Simulation summary

compound	symmetry	functional	atomic volume [Å^3/atom]	experiment
Li5Mn4O10	P1	r2SCAN	8.7	-
β-BaP2Zn2	-	r2SCAN	21.3	volume = 21.37 Å³/atom (diffraction)
Na2NiIO6	C2/c	r2SCAN+U	11.8	-
CuMn2O6Pb	Cmmm	r2SCAN+U	10.9	-